Simulation summary

Experiment gives MoN (P63mc) a volume of 10.01 Å³/atom (diffraction). We ran DFT (PBE) on delta2-MoN and found that its volume is 10.0 Å³ per atom.

When AlN$_{3}$ScY (C2/m, #12) is calculated with DFT (PBE), the volume is 11.8 Å³ per atom.

When NbMoO4 (Pmn21) is calculated with PET-MAD-S 1.6 (machine-learned potential), the bulk modulus is 223 GPa.

We ran DFT (PBE) on ordered Mg$_{0.25}$Hg$_{0.375}$Zn$_{0.375}$S (P3m1, #156) ((0001) plane strained biaxially by +1%) and found that its strain normal to the (0001) plane is -0.759 %.

As measured, unstrained CuO5Se2 (C2/c) has a volume of 13.97 Å³/atom (292 K, diffraction). When CuO$_{5}$Se$_{2}$ (C2/c, #15) ((010) plane strained biaxially by +0.75%) is calculated with r²SCAN+D3(BJ) (remark: not the ground state), the volume is 13.7 Å³ per atom.

When MgGe2TiTe5 (P3m1) (+2.25% shear strain between [1-100] and [0001]) is calculated with rev-vdW-DF2, the calculated band gap is 0.00 eV.

Measurements on unstrained BN (hexagonal, P63/mmc) find a band gap of 6.4 eV (approximate). When BN (Fmm2, #42) (-3% strain along [001], no Poisson relaxation) is calculated with HSE06@PBE, the calculated band gap is 4.87 eV.

When InBAsP (Pmn21) is calculated with DFT (PBEsol), the lattice constant a is 3.691 Å, the lattice constant b is 7.598 Å, the lattice constant c is 5.325 Å, the density is 5.149 g/cm³, the mean distance to the nearest neighbour is 2.125 Å and the shortest distance from In to its first shell of neighbours is 2.486 Å.

We ran DFT (PBE) on Zr4TiN5 (C2/m) (-1.5% biaxial strain in the (001) plane) and found that its volume is 11.4 Å³ per atom.

We ran DFT (r2SCAN) on ordered HfSn$_{0.5}$Si$_{0.5}$O$_{4}$ (I$\bar{4}$m2, #119) (-4.5% biaxial strain in (110), no Poisson relaxation) and found that its energy relative to the unstrained cell is 87.91 meV/atom and its mean in-plane stress, positive in tension is -28.48 GPa.

We ran PET-MAD-S 1.6 (machine-learned potential) on CHf$_{2}$N$_{2}$Nb (Imm2, #44) and found that its energy of formation is -1.50 eV per atom.

Experimentally, GaInO3 (β-Ga2O3 type, C2/m) at ambient pressure has a band gap of 3.3 eV (approximate). When GaInO$_{3}$ (C2/m, #12) (at p = 8 GPa) is calculated with HSE06@PBE, the calculated band gap is 3.28 eV.